DFT results

Compound	Symmetry	Case	Method	Remark	Average volume per atom [Å³ per atom]	experimental value
ordered CdSe₀.₅Te₀.₅	P3m1, No. 156	-	Stillinger-Weber (force field)	-	30.7	-
Ti₃NbSi₂Ge₂	Pmmm, No. 47	under 5 GPa	DFT (PBEsol)	-	14.7	-
A15 V₃As	-	-	DFT (PBEsol)	-	12.8	-
NiFeMnO₄	Imma, No. 74	under 5 GPa	CHGNet 0.3.0 (machine-learned potential)	-	10.5	-
GaAuSe₂	P3m1, No. 156	-	DFT-LDA	-	24.4	-
SnAsO₃	Fm3̄m, No. 225	-	SevenNet-l3i5 (machine-learned potential)	-	12.7	-
LaMnO3	R-3	-	PET-OMat-S (machine-learned potential)	not the ground state	12.4	LaMnO3 (Pnma): volume = 12.12 Å³/atom (diffraction)
ordered Si₀.₅Sn₀.₅	P3m1, No. 156	-	GFN1-xTB (tight binding)	-	27.2	-
C36 TiCo2	P63/mmc	+1% uniaxial strain along [0001]	SevenNet-l3i5 (machine-learned potential)	-	12.3	unstrained TiCo2 (Fd-3m): volume = 12.55 Å³/atom (diffraction)
In2Cu	P4/mmm	at 20 GPa	PBE+D3(BJ)	-	17.5	-
cubic ZrO₂	Fm3̄m, No. 225	under 9 GPa	rigid-ion Morse (force field)	-	10.7	ZrO2 (Fm-3m) at ambient pressure: volume = 11.34 Å³/atom (diffraction)
Zn₃CaO₄	R3m, No. 160	-	DFT (PBEsol)	-	13.0	-
3R-WS₂	R3m, No. 160	-1.2% equibiaxial strain in (0001)	GFN1-xTB (tight binding)	-	16.6	unstrained WS2 (R3m): volume = 17.74 Å³/atom (diffraction)
ZrTi2N3	P-3m1	-	PET-OMat-S (machine-learned potential)	-	10.5	-
InTe	P6̄m2, No. 187	-	PBE+D4	-	35.5	InTe (Fm-3m): volume = 29.22 Å³/atom (diffraction)
ordered Si₀.₆₂₅Ge₀.₃₇₅	P4̄3m, No. 215	-	DFT (PBE)	-	21.5	-
W3MoSe8	Pmm2	-0.8% uniaxial strain along [100]	rev-vdW-DF2	-	20.5	-
fluorite TiO₂	-	-	WC	-	9.1	TiO2 (P42/mnm): volume = 10.39 Å³/atom (300 K, diffraction)
ordered In₀.₆Ga₀.₄P	R3m, No. 160	-3% equibiaxial strain in (0001)	DFT-LDA	-	21.8	-
NaI	Fm-3m	-	TPSS	-	34.4	volume = 33.90 Å³/atom (diffraction)
SnTi₅N₆	C2/m, No. 12	-	GFN1-xTB (tight binding)	-	9.0	-
Sc2Nb2Al3	P6/mmm	-	DFT (PBEsol)	-	17.8	-
ordered Ge₀.₅Si₀.₅O₂	Ima2, No. 46	-	rigid-ion Morse (force field)	-	21.2	-
ordered Hf₀.₅Ti₀.₅O₂	P4̄m2, No. 115	under 20 GPa	DFT (PBE)	-	9.7	-